DFT results

[GFN1-xTB (tight binding)] ZrMoS4 (Pm), +1.5% biaxial strain in the (001) plane (remark: doubtful: it relaxed to a cell whose proportions differ from the given one's by over 8%): E(ε) − E(0) = 4.537 meV/atom, average of the two in-plane principal stresses (tension taken as positive) = 2.403 GPa
[DFT (r2SCAN)] LaBiScAlO6 (R3): heat of formation = -3.0 eV per atom
[hybrid DFT (HSE06)] FeCo2Ga (Fm-3m), -1.5% uniaxial strain along [111]: cell volume per atom = 12 A^3/atom [observed: unstrained FeCo2Ga (Fm-3m): volume 11.80 Å³/atom (diffraction)]
[DFT-LDA] AgYGaSn (Pmmm, No. 47): cell volume per atom = 20 A^3/atom
[rVV10] CrGa2Se4 (P-3m1, No. 164), cell parameters taken from CrGa2S4: magnetic moment per atom = 0.4 Bohr magnetons per atom
[DFT (PBEsol)] CsIrTe2 (P63/mmc, No. 194): Debye temperature from elastic wave velocities = 194.3 K
[DFT (r2SCAN)] Cd5MgS6 (C2/m): heat of formation = -0.9 eV per atom
[PET-OMAD-S (machine-learned potential)] hcp barium, initial space group Cmcm: G_H = 4.36 GPa, polycrystalline Young's modulus (Hill) = 10.72 GPa, structural energy difference ΔE relative to the bcc phase = -0.65 meV/atom, Poisson's ratio (Hill) = 0.230, aggregate compressional wave velocity V_P = 1.783 km/s, aggregate shear-wave velocity V_S = 1.056 km/s [observed: Ba (BCC, Im-3m): Young's modulus 12.4 GPa (298 K); Ba (Im-3m): longitudinal speed of sound 2080 m/s (295 K); Ba (W type (bcc), Im-3m): transverse speed of sound 1160 m/s, or 1.16 km/s; Ba (bcc, Im-3m): shear modulus 4.9 GPa, Poisson's ratio 0.28 (polycrystal, derived from measured elastic moduli)]
[DFT-LDA] Pb3SeTe2 (C2/c, No. 15) (remark: doubtful: it includes the strain energy of another functional's geometry): heat of formation = -0.4 eV per atom
[DFT (PBEsol)] MgScPdNi (F-43m, No. 216): heat of formation = -0.6 eV per atom
[DFT (PBEsol)] BeZnPbTe3 (Cc): aggregate shear-wave velocity V_S = 1.375 km/s, Debye temperature from elastic wave velocities = 149.6 K
[DFT-LDA] HfTiGe2O8 (Cmmm) (remark: doubtful: it includes the strain energy of another functional's geometry): heat of formation = -2.8 eV per atom
[DFT (r2SCAN)] Mg2YNi2 (I4/mmm, No. 139): heat of formation = -0.2 eV per atom
[DFT (r2SCAN)] IrCu3 (I4/mmm, No. 139): mass density = 12.95 g/cm3, mean distance to the closest neighbouring atom = 2.581 Å, unit cell dimension a = 3.686 Å, c lattice constant = 7.229 Å, mean bond length between the Cu site and its 12 nearest neighbours = 2.590 Å
[DFT-LDA] Be2Zn3CdSe2S2Te2 (P1, No. 1): m_e* = 0.14 m_e
[GFN1-xTB (tight binding)] Al5P2As2Sb (I-4m2): cell volume per atom = 22 A^3/atom